Calculated properties

Formula, Space group, Case, Theory, Volume [Å³ per atom], lab value
Zr2N, I4_1/amd, -, PBEsol, 15.9, -
Mg4SrBa3, P4/mmm, +1.5% uniaxial strain along [001], r2SCAN, 40.6, -
Gd2BaS3, C2/m, -, r2SCAN, 24.8, -
V2Sn3S6Se4, P3m1, +1% uniaxial strain along [11-20], r2SCAN+D3(BJ), 22.3, -
AlNb2Ti, P4_2/mmc, -, HISS, 16.9, -
PbZrO3 (lead zirconium oxide), R-3c, -, HSE06, 14.1, "PbZrO3 (Pbam): volume = 14.27 Å³/atom (100 K, diffraction)"
Pt (platinum), R-3m, -, r2SCAN, 15.4, Pt (Fm-3m): volume = 15.08 Å³/atom (diffraction)
Hf3Ga2, P4/mbm, -, PET-OMAD-S (machine-learned potential), 18.8, -
PbSrGe2O6, Fm-3m, -0.75% uniaxial strain along [111], vdW-DF3-opt2, 11.3, -
Ca5P8, C2/m, +2% biaxial strain in the (001) plane, r2SCAN, 23.2, -
InSc2Y2N5, Immm, -, MACE-MPA-0 (machine-learned potential), 13.2, -
VWB4, Pmmm, -2% uniaxial strain along [100], HISS+SOC, 8.0, -
CuMo2Al3, P4/mmm, -, r2SCAN, 14.8, -
BiZnBaNa, F-43m, -, MACE-MPA-0 (machine-learned potential), 33.1, -
BiPt2N3, P2_1, -, r2SCAN, 15.5, -
SnTa4C2As, P-6m2, +2.4% biaxial strain in the (0001) plane, r2SCAN, 15.3, -